DFT results

At the PET-OMat-S (machine-learned potential) level, tetragonal Pd2RhV2 (I4/mmm) shows a stiffness matrix element C44 of 100.7 GPa, a νH of 0.310, a longitudinal wave velocity of the polycrystalline aggregate of 5.520 km s⁻¹, a vt (polycrystal) of 2.899 km s⁻¹ and a Debye temperature ΘD from the average sound velocity of 398.6 K. According to SevenNet-0 (machine-learned potential), hexagonal AlCu11 (P-62m) has a stiffness matrix element C44 of 37.16 GPa, a νH of 0.366, a longitudinal wave velocity of the polycrystalline aggregate of 4.765 km s⁻¹, a vt (polycrystal) of 2.189 km s⁻¹ and a Debye temperature ΘD from the average sound velocity of 320.6 K. At the EAM (force field) level, Ti4CuAl3 (R3m) shows a stiffness matrix element C44 of 18.67 GPa, a νH of 0.351, a longitudinal wave velocity of the polycrystalline aggregate of 5.246 km s⁻¹, a vt (polycrystal) of 2.514 km s⁻¹ and a Debye temperature ΘD from the average sound velocity of 327.8 K. At the MACE-MPA-0 (machine-learned potential) level, tetragonal AlGa4Rh (I4/mcm) shows a stiffness matrix element C44 of 28.66 GPa and a νH of 0.300. According to PET-OMAD-S (machine-learned potential), rhombohedral CdPb4STe4 (R-3m) has a stiffness matrix element C44 of 27.03 GPa, a νH of 0.334, a longitudinal wave velocity of the polycrystalline aggregate of 2.876 km s⁻¹, a vt (polycrystal) of 1.435 km s⁻¹ and a Debye temperature ΘD from the average sound velocity of 153.5 K. At the SevenNet-0 (machine-learned potential) level, tetragonal Ni4Au5 (I4/mmm) (remark: doubtful: it relaxed to a cell whose proportions differ from the given one's by over 8%) shows a stiffness matrix element C44 of 35.57 GPa, a maximum zone-centre phonon frequency ω_max of the modelled cell of 173.2 cm^-1, a νH of 0.429, a longitudinal wave velocity of the polycrystalline aggregate of 3.492 km s⁻¹, a vt (polycrystal) of 1.230 km s⁻¹ and a Debye temperature ΘD from the average sound velocity of 168.9 K. According to PBEsol, cubic ZnAuPdMg (F-43m) has a stiffness matrix element C44 of 69.25 GPa and a νH of 0.414. According to PBEsol, tetragonal Zn2Pd2Zr (P4/mbm) has a stiffness matrix element C44 of 59.79 GPa, a νH of 0.335, a longitudinal wave velocity of the polycrystalline aggregate of 4.937 km s⁻¹, a vt (polycrystal) of 2.462 km s⁻¹ and a Debye temperature ΘD from the average sound velocity of 330.8 K. According to MACE-MPA-0 (machine-learned potential), tetragonal Al5FeMn4 (P4/mmm) has a stiffness matrix element C44 of 125.0 GPa, a νH of 0.272, a longitudinal wave velocity of the polycrystalline aggregate of 6.686 km s⁻¹, a vt (polycrystal) of 3.744 km s⁻¹ and a Debye temperature ΘD from the average sound velocity of 527.4 K. According to SevenNet-l3i5 (machine-learned potential), tetragonal AuY5Se4 (I4/m) has a stiffness matrix element C44 of 8.31 GPa, a νH of 0.331, a longitudinal wave velocity of the polycrystalline aggregate of 3.734 km s⁻¹, a vt (polycrystal) of 1.877 km s⁻¹ and a Debye temperature ΘD from the average sound velocity of 214.5 K. According to MACE-MPA-0 (machine-learned potential), trigonal Pd3Sc2Mg (P-3m1) has a stiffness matrix element C44 of 25.73 GPa, a νH of 0.351, a longitudinal wave velocity of the polycrystalline aggregate of 4.421 km s⁻¹, a vt (polycrystal) of 2.117 km s⁻¹ and a Debye temperature ΘD from the average sound velocity of 272.8 K. At the MACE-MPA-0 (machine-learned potential) level, tetragonal Pt2CoSc (P4/mmm) shows a stiffness matrix element C44 of 109.2 GPa, a νH of 0.305, a longitudinal wave velocity of the polycrystalline aggregate of 4.716 km s⁻¹, a vt (polycrystal) of 2.498 km s⁻¹ and a Debye temperature ΘD from the average sound velocity of 335.7 K. According to PET-OMat-S+D3(BJ) (machine-learned potential), trigonal Ga3In5Se5S3 (P3m1) has a stiffness matrix element C44 of 8.12 GPa and a νH of 0.273. According to PET-OMat-S (machine-learned potential), tetragonal Mn4CrNb5 (P4/mmm) has a stiffness matrix element C44 of 59.26 GPa, a νH of 0.326, a longitudinal wave velocity of the polycrystalline aggregate of 6.104 km s⁻¹, a vt (polycrystal) of 3.101 km s⁻¹ and a Debye temperature ΘD from the average sound velocity of 423.4 K. According to PET-OMat-S (machine-learned potential), hexagonal Ag3Y3Si2Ge (P-62m) has a stiffness matrix element C44 of 61.91 GPa, a νH of 0.264, a longitudinal wave velocity of the polycrystalline aggregate of 4.758 km s⁻¹, a vt (polycrystal) of 2.695 km s⁻¹ and a Debye temperature ΘD from the average sound velocity of 326.2 K. According to PBEsol, MgHg3S3Se (R3m) has a stiffness matrix element C44 of 13.53 GPa, a νH of 0.375, a longitudinal wave velocity of the polycrystalline aggregate of 3.432 km s⁻¹, a vt (polycrystal) of 1.535 km s⁻¹ and a Debye temperature ΘD from the average sound velocity of 175.3 K. According to SevenNet-l3i5 (machine-learned potential), SnNi2Se3 (P-3m1) has a stiffness matrix element C44 of 8.62 GPa, a νH of 0.332, a longitudinal wave velocity of the polycrystalline aggregate of 2.824 km s⁻¹, a vt (polycrystal) of 1.416 km s⁻¹ and a Debye temperature ΘD from the average sound velocity of 173.0 K. At the SevenNet-0 (machine-learned potential) level, Ni8Te (I4/mmm) shows a stiffness matrix element C44 of 69.50 GPa, a νH of 0.372, a longitudinal wave velocity of the polycrystalline aggregate of 5.271 km s⁻¹, a vt (polycrystal) of 2.382 km s⁻¹ and a Debye temperature ΘD from the average sound velocity of 352.4 K. At the r2SCAN level, trigonal MgCaS2O8 (P-3m1) shows a stiffness matrix element C44 of 44.44 GPa, a νH of 0.281, a longitudinal wave velocity of the polycrystalline aggregate of 7.002 km s⁻¹, a vt (polycrystal) of 3.865 km s⁻¹ and a Debye temperature ΘD from the average sound velocity of 556.0 K. According to PET-MAD-S 1.6 (machine-learned potential), tetragonal Ag2AuSiSe4 (I-42m) has a stiffness matrix element C44 of 15.60 GPa, a νH of 0.401, a longitudinal wave velocity of the polycrystalline aggregate of 3.298 km s⁻¹, a vt (polycrystal) of 1.339 km s⁻¹ and a Debye temperature ΘD from the average sound velocity of 154.7 K. According to SevenNet-l3i5 (machine-learned potential), Na2TlPO4 (I-42m) has a stiffness matrix element C44 of 16.31 GPa, a νH of 0.344, a longitudinal wave velocity of the polycrystalline aggregate of 3.858 km s⁻¹, a vt (polycrystal) of 1.880 km s⁻¹ and a Debye temperature ΘD from the average sound velocity of 253.3 K. According to PBEsol, cubic SnFeNbLi (F-43m) has a stiffness matrix element C44 of 83.64 GPa, a νH of 0.280, a longitudinal wave velocity of the polycrystalline aggregate of 5.722 km s⁻¹, a vt (polycrystal) of 3.162 km s⁻¹ and a Debye temperature ΘD from the average sound velocity of 434.4 K. According to PET-OMAD-S (machine-learned potential), tetragonal AlRh2Ta (P4/mmm) has a stiffness matrix element C44 of 113.5 GPa, a νH of 0.294, a longitudinal wave velocity of the polycrystalline aggregate of 5.402 km s⁻¹, a vt (polycrystal) of 2.920 km s⁻¹ and a Debye temperature ΘD from the average sound velocity of 400.0 K. According to PBEsol, tetragonal Au2Nb (I4/mmm) has a stiffness matrix element C44 of 80.56 GPa, a νH of 0.370, a longitudinal wave velocity of the polycrystalline aggregate of 4.035 km s⁻¹, a vt (polycrystal) of 1.830 km s⁻¹ and a Debye temperature ΘD from the average sound velocity of 239.2 K. According to MACE-MPA-0 (machine-learned potential), Ba2SrAl2SnO9 (P-3m1) has a stiffness matrix element C44 of 67.54 GPa, a maximum zone-centre phonon frequency ω_max of the modelled cell of 628.3 cm^-1, a formation energy referenced to the P-3m1 phases of Sr3Al2SnO9 and Ba3Al2SnO9 of -0.062 meV per atom, a νH of 0.282, a longitudinal wave velocity of the polycrystalline aggregate of 6.349 km s⁻¹ and a vt (polycrystal) of 3.501 km s⁻¹. Experiment gives Ti2CSn (P63/mmc) a Poisson's ratio of 0.24. At the PET-MAD-S 1.6 (machine-learned potential) level, monoclinic Ti2CSn (C2/m) shows a stiffness matrix element C44 of 71.74 GPa, a νH of 0.232, a longitudinal wave velocity of the polycrystalline aggregate of 5.870 km s⁻¹, a vt (polycrystal) of 3.469 km s⁻¹ and a Debye temperature ΘD from the average sound velocity of 462.8 K. According to SevenNet-l3i5 (machine-learned potential), tetragonal SnInCa4Ge4 (P4/m) has a stiffness matrix element C44 of 19.68 GPa, a maximum zone-centre phonon frequency ω_max of the modelled cell of 189.0 cm^-1, a νH of 0.320, a longitudinal wave velocity of the polycrystalline aggregate of 3.848 km s⁻¹, a vt (polycrystal) of 1.980 km s⁻¹ and a Debye temperature ΘD from the average sound velocity of 226.9 K. At the PET-MAD-S 1.6 (machine-learned potential) level, trigonal SnGe2Se2Te (P3m1) shows a stiffness matrix element C44 of 29.21 GPa and a νH of 0.222. At the PET-MAD-S 1.6 (machine-learned potential) level, rhombohedral Hf2MgC (R3m) shows a stiffness matrix element C44 of 28.96 GPa, a νH of 0.249, a longitudinal wave velocity of the polycrystalline aggregate of 4.094 km s⁻¹, a vt (polycrystal) of 2.367 km s⁻¹ and a Debye temperature ΘD from the average sound velocity of 298.4 K. At the PET-OMat-S (machine-learned potential) level, hexagonal Ga3CoTi2 (P6_3/mmc) shows a stiffness matrix element C44 of 100.7 GPa, a νH of 0.237, a longitudinal wave velocity of the polycrystalline aggregate of 5.950 km s⁻¹, a vt (polycrystal) of 3.493 km s⁻¹ and a Debye temperature ΘD from the average sound velocity of 471.4 K. According to MACE-MPA-0 (machine-learned potential), Ag3Cu7 (P4mm) has a stiffness matrix element C44 of 61.51 GPa, a νH of 0.365, a longitudinal wave velocity of the polycrystalline aggregate of 4.090 km s⁻¹, a vt (polycrystal) of 1.885 km s⁻¹ and a Debye temperature ΘD from the average sound velocity of 263.1 K. At the PET-OMAD-S+D3(BJ) (machine-learned potential) level, MgAsSe3 (R-3) shows a stiffness matrix element C44 of 16.56 GPa, a maximum zone-centre phonon frequency ω_max of the modelled cell of 300.8 cm^-1 and a νH of 0.230.